Simulation summary

Compound, Space group, System, observed, Method, Remark, Result
Ge3Hf3N8, "P-6, no. 174", -, -, SevenNet-0 (machine-learned potential), -, volume per atom 14.9 Å3/atom
rock salt tantalum monocarbide, -, -, "Debye temperature 459 K (NaCl type, 298 K, diffraction, X-ray Debye-Waller factors)", MACE-MPA-0 (machine-learned potential), -, polycrystalline P-wave velocity 6.833 km/s; aggregate shear-wave velocity VS 3.860 km/s; Debye temperature from elastic constants 571.9 K
Si3CGe2, "P3m1, no. 156", -3% biaxial strain in the (0001) plane, -, PW91, -, DOS within ~0.2 eV of EF 0.203 states/eV per atom
niobium molybdenum telluride NbMoTe4, -, 2D slab, -, optB88-vdW, -, DOS within ~0.2 eV of EF 0.717 states/eV per atom
BiSbO2Te2, "Cmmm, no. 65", at 1.5 GPa, -, PBE, -, DOS within ~0.2 eV of EF 0.351 states/eV per atom
monoclinic ZrO2, P21/c, -, volume 11.72 Å³/atom (diffraction), rigid-ion Morse (force field), -, volume per atom 11.8 Å3/atom
ordered LuGa0.5Al0.5O3, "C2/m, no. 12", -, -, HSE06@PBE, -, computed VBM–CBM gap 5.76 eV
ordered Ga0.5Al0.5Sb, "R3m, no. 160", -, -, PBEsol, doubtful: the gap is so narrow that the bands may be inverted, electron effective mass m* 0.03 m_e
yttrium scandium gallium nitride YScGaN3, "Imm2, no. 44", -, -, PBE, -, computed Eg (direct) 1.651 eV
tetragonal strontium hafnate, "I4/mcm, no. 140", -, "SrHfO3 (Pnma): band gap 6.1 eV (film, spectroscopic ellipsometry)", PBEsol, -, computed Eg (direct) 4.055 eV
FeSi-type ruthenium monosilicide, "P213, no. 198", +0.75% biaxial strain in the (001) plane, -, r2SCAN, -, volume per atom 13.1 Å3/atom
ZrSnS3Se, P3m1, -, -, rVV10, -, Voigt–Reuss–Hill shear modulus 19.89 GPa; polycrystalline Young's modulus (Hill) 50.45 GPa; c11 114.7 GPa; c12 29.54 GPa; c13 12.80 GPa
nickel cadmium selenide Ni3Cd3Se4, "Pm, no. 6", on the lattice of Ni3Cd3Te4, -, PBE, -, DOS within ~0.2 eV of EF 0.597 states/eV per atom
MgSnO3, R3c, -3% uniaxial strain along [0001], -, PET-OMat-S (machine-learned potential), without LO-TO splitting, highest-frequency Γ mode without LO–TO splitting 652 cm^-1
selenium, "P21/c, no. 14", -1.5% biaxial strain in the (001) plane, -, r2SCAN+D3(BJ), -, distance from selenium to the furthest atom in its first coordination sphere 2.361 angstrom
ordered WS0.5Se1.5, "P3m1, no. 156", +0.75% uniaxial strain along [1-100], -, r2SCAN+D3(BJ), -, computed Eg (direct) 1.290 eV
MoFe2Al, I4/mmm, -3% biaxial strain in the (001) plane, -, EAM (force field), doubtful, elastic strain energy 12.66 meV atom⁻¹; mean in-plane stress σ∥ (positive = tensile) -4.800 GPa
tungsten molybdenum vanadium sulfide WMo2VS8, "Pmm2, no. 25", -, -, PET-OMat-S (machine-learned potential), doubtful: it includes the strain energy of another functional's geometry, formation enthalpy -0.86 eV/atom
ordered Ga1.5Al0.5BN3, "Cm, no. 8", -, -, r2SCAN, -, minimum first-shell distance around Al 1.786 angstrom; distance from aluminum to the furthest atom in its first coordination sphere 1.891 angstrom
Ag3Cu2NiSn2 intermetallic, "Pmm2, no. 25", -1% biaxial strain in the (010) plane, -, PBEsol, -, distance from nickel to the furthest atom in its first coordination sphere 2.897 angstrom; strain perpendicular to the (010) plane 1.180 %
Al3PAsSb, "P3m1, no. 156", -, -, r2SCAN, -, frequency of the lowest Γ-point optical mode (negative values denote imaginary frequencies) 59.88 cm^-1
GeSi5, P3m1, -, -, PBE0@PBE, -, computed VBM–CBM gap 1.71 eV
W4Ni3, Fmm2, -, -, PET-OMat-S (machine-learned potential), -, formation enthalpy 0.10 eV/atom
ordered GaP0.8As0.2, "Imm2, no. 44", -, -, PBE, -, hole eff. mass (directional harmonic avg.) 0.176 m_e
YBa2Cu3O7, Pmmm, -3% biaxial strain in the (010) plane, -, SevenNet-0 (machine-learned potential), -, elastic strain energy 13.22 meV atom⁻¹; mean in-plane stress σ∥ (positive = tensile) -5.419 GPa
cubic BZO, "Pm-3m, no. 221", started as Pm-3m, band gap 5.3 eV (cubic perovskite), HSE06@PBE, -, computed VBM–CBM gap 4.97 eV
B3 hafnium mononitride, -, -, -, r2SCAN+SOC, -, DOS within ~0.2 eV of EF 0.307 states/eV per atom; mean carrier speed at the Fermi energy 7.717 10⁵ m/s
TaRuCoIn intermetallic, "P4mm, no. 99", on the lattice of TaRuCoAl, -, PBE, doubtful, free-carrier plasma energy in the c direction 1.226 eV; ρ0λ along c 147.5 10⁻¹⁶ Ω m²
aluminium tantalate, "I-4m2, no. 119", -, -, r2SCAN+rVV10, doubtful: it includes the strain energy of another functional's geometry, formation enthalpy -3.21 eV/atom
ordered Cd0.75Zn0.25Se, "Pm, no. 6", "+2.4% uniaxial strain along [100], other dimensions held", -, MS2, -, computed VBM–CBM gap 0.90 eV
MgZnSi2As4, I-4, -3.6% uniaxial strain along [110], -, PBEsol, -, hole eff. mass (directional harmonic avg.) 0.203 m_e; elastic strain energy 8.466 meV atom⁻¹; stress along the uniaxial loading direction (positive for tension) -3.380 GPa
ordered Zr0.5Ti0.5O2, "Cmmm, no. 65", -0.8% biaxial strain in the (100) plane, -, PET-MAD-S 1.6 (machine-learned potential), -, elastic strain energy 2.511 meV atom⁻¹; mean in-plane stress σ∥ (positive = tensile) -4.366 GPa